Benchmark for ErCu3O2(SeO3)2Cl (Pmmn)

### Volume
| source | value | notes |
|---|---|---|
| r²SCAN+U | 13.71 Å³/atom | calculated |
| DFT-r2SCAN | 13.66 Å³/atom | calculated |
| experiment | 13.80 Å³/atom | 293 K, diffraction |